Crystal, Space group, System, measured, Theory, Remark, E_form [eV per atom]
ordered In0.25Ga0.25Al0.5N, "P3m1, #156", -, -, LDA, doubtful: it includes the strain energy of another functional's geometry, -1.05
ordered BiSI0.5Cl0.5, "Pmn21, #31", -, -, SevenNet-0+D3(BJ) (machine-learned potential), -, -0.74
rutile SnO2, -, -, "formation enthalpy = -581 kJ/mol (tetragonal, 293 K)", GGA-PBEsol, -, -1.77
NaGaTe2, "I-42d, #122", -, -, GGA-PBEsol, -, -0.54
ordered AlP0.2As0.8, "R3m, #160", -, -, MACE-MPA-0 (machine-learned potential), -, -0.51
Co3Ni3Cd2N2, "Pmmm, #47", -, -, revPBE, doubtful: it includes the strain energy of another functional's geometry, 0.00
MoSeTe, "Pm, #6", "two-dimensional (2D) nanosheet, number of layers: 1", -, MACE-MPA-0 (machine-learned potential), doubtful: it includes the strain energy of another functional's geometry, -0.42
defect chalcopyrite CdGa2Se4, I-4, -, -, LDA, -, -0.58
Cu2Ag4GaSn, "Amm2, #38", -, -, GGA-PBEsol, -, 0.02
Ba3Zr2Nb2O12, R-3m, -, -, LDA, doubtful: it includes the strain energy of another functional's geometry, -3.56
InAl2P2As, "Imm2, #44", -, -, MACE-MPA-0+D3(BJ) (machine-learned potential), -, -0.41
ordered Zn0.5Hg0.5Se0.5Te0.5, "R3m, #160", -, -, r²SCAN, -, -0.39
ordered Hf0.5Ti0.5O2, "I41/a, #88", -, "HfTiO4 (orthorhombic alpha-PbO2 type, disordered, Pbcn): formation enthalpy = -2034 kJ/mol (powder, 298 K, oxide-melt solution calorimetry with tabulated oxide enthalpies)", GGA-PBEsol, -, -3.40
Rb3AgAu2C6N6, "P-1, #2", -, -, PET-OMat-S (machine-learned potential), -, -0.16
GeSb2S2Te2, R3m, -, -, LDA, -, -0.20
TaSe2, C2/m, "sheet, 1 layer", -, SevenNet-0 (machine-learned potential), doubtful: it includes the strain energy of another functional's geometry, -0.80
ordered Mg0.25Cd0.25Zn0.5O, "P3m1, #156", -, -, MACE-MPA-0 (machine-learned potential), -, -1.73
ordered AgBr0.25Cl0.75, "Pm-3m, #221", -, -, PET-OMAD-S+D3(BJ) (machine-learned potential), -, -0.42
cubic Cs2ZrI6, -, -, -, TPSS, doubtful: it includes the strain energy of another functional's geometry, -1.40
ordered Ba0.5Ca0.5Cu2O2, "I-4m2, #119", -, -, GGA-PBE, -, -1.36
TaNO, "C2/m, #12", -, -, GGA-PBE, doubtful: it includes the strain energy of another functional's geometry, -2.03
TeSe11, "C2, #5", -, -, PET-OMAD-S+D3(BJ) (machine-learned potential), doubtful: it relaxed to a cell whose proportions differ from the given one's by over 8%, 0.00
NiClBr, "R3m, #160", -, -, PBE+D2, doubtful: it includes the strain energy of another functional's geometry, -0.59
Ga4Te3S, Cm, -, -, r²SCAN+D3(BJ), -, -0.48
TiMo5, "P2/m, #10", -, -, WC, doubtful: it includes the strain energy of another functional's geometry, -0.10
ordered BiSbSe2.5S0.5, -, two-dimensional (2D) nanosheet, -, MACE-MPA-0 (machine-learned potential), -, -0.34
Al2GaB3N3P3, "P-62m, #189", -, -, PBEsol+D3(BJ), -, -0.28
WSeS, "C2/m, #12", -, -, PET-OMAD-S+D3(BJ) (machine-learned potential), -, -0.80
InAlS3, "Cm, #8", -, -, PET-OMat-S+D3(BJ) (machine-learned potential), -, -0.87
ordered InP0.5As0.5, "I-42d, #122", -, -, optB88-vdW, doubtful: it includes the strain energy of another functional's geometry, -0.23
SnGeSb2Te5, "Cm, #8", -, -, MACE-MPA-0 (machine-learned potential), -, -0.14
YAlO3, "R-3c, #167", -, "YAlO3 (perovskite, Pnma): formation enthalpy = -1813.4 kJ/mol (298 K)", LDA, doubtful: it includes the strain energy of another functional's geometry, -3.68